Calculated properties

formula & symmetry & system & method & remark & V/N [Å^3/atom] & measured \\
\hline
Ti$_{2}$CoCu intermetallic & P4/mmm & - & MACE-MPA-0 (machine-learned potential) & - & 14 & - \\
MnP-type ZrTe & - & P = 1 GPa & r²SCAN & - & 25 & ZrTe (Pnma) at ambient pressure: volume = 24.20 Å³/atom (293 K, diffraction) \\
RuPd$_{8}$ intermetallic & I4/mmm & - & LDA & doubtful & 14 & - \\
BaSrCrSnO$_{6}$ & F$\bar{4}$3m & (001) biaxial strain, ε = +1.5% & PBEsol & - & 13 & - \\
Mn2Fe2Pt3 & Imm2 & - & PBEsol & doubtful & 13 & - \\
TiNbNi2Cu & Ama2 & - & HSE06 & - & 14 & - \\
B2 ScRh & Pm-3m & - & r²SCAN & - & 17 & volume = 16.45 Å³/atom (diffraction) \\
U2W & I4/mmm & - & r²SCAN & - & 19 & - \\
ScTi$_{2}$AsO$_{6}$ & R3 & - & r²SCAN & - & 12 & - \\
Sr$_{2}$GeO$_{4}$ & Ama2 & - & r²SCAN & - & 16 & - \\
Sr$_{2}$HfS$_{4}$ (strontium hafnium sulfide) & Pbam & - & r²SCAN & - & 25 & - \\
NiIn$_{2}$O$_{4}$ (nickel indium oxide) & Fd$\bar{3}$m & ferromagnetic & r²SCAN & - & 13 & - \\
YNiCuZn & R3m & -1% uniaxial strain along [11-20] & SOGGA11 & - & 18 & - \\
VNi$_{7}$ intermetallic & P$\bar{6}$m2 & - & HSE06 & - & 11 & - \\
CdFeC$_{2}$O$_{6}$ & R$\bar{3}$ & ferromagnetic & r²SCAN & - & 11 & - \\
FePt$_{5}$ intermetallic & C2/m & - & MEAM (force field) & - & 15 & - \\
LaY3Ag4O4 & I4mm & -2% biaxial strain in the (100) plane & r²SCAN & - & 19 & - \\
V$_{6}$MnCo intermetallic & Cmmm & - & PET-OMat-S (machine-learned potential) & - & 12 & - \\
SrCu$_{2}$O$_{2}$ (strontium copper oxide) & I4$_{1}$/amd & +2.25% [110] uniaxial strain & PBEsol & - & 14 & - \\
Ta2PbKO6 & No. 225 & - & PBEsol & - & 13 & - \\
RuFe$_{2}$ZnC (ruthenium iron zinc carbide) & P4/mmm & P = 10 GPa & TM & - & 11 & - \\
NiRu3Co2 & Amm2 & +4.5% biaxial strain in the (100) plane & r²SCAN & - & 13 & - \\
AgCu$_{5}$ intermetallic & P$\bar{6}$2m & - & r²SCAN & - & 12 & - \\
WGe$_{2}$ (tungsten germanide) & P6$_{2}$22 & - & SCAN & - & 15 & - \\
Ba$_{2}$PbMnO$_{6}$ (barium lead manganese oxide) & P$\bar{3}$m1 & parallel spin alignment & PBEsol & - & 16 & - \\
CsAu & Pm-3m & - & WC & - & 36 & volume = 38.71 Å³/atom (diffraction) \\
Cr5B3 & I4/mcm & - & HISS & - & 9 & volume = 9.18 Å³/atom (diffraction) \\
Pb$_{2}$BiTaO$_{6}$ (lead bismuth tantalum oxide) & P4/mmm & P = 2 GPa & MACE-MPA-0 (machine-learned potential) & - & 15 & - \\
C$_{6}$H$_{4}$FNO & P2$_{1}$ & - & HSE06+D3 & - & 11 & - \\
Sc$_{4}$SbS$_{2}$ & Cmcm & (001) biaxial strain, ε = -4.5% & HISS & - & 19 & - \\
MnFe2Co4Pt2 & P3m1 & -1% biaxial strain in the (0001) plane & PBEsol & - & 12 & - \\
Ti$_{2}$MnPt$_{2}$CuGa$_{2}$ & P$\bar{4}$m2 & - & PBEsol & - & 14 & - \\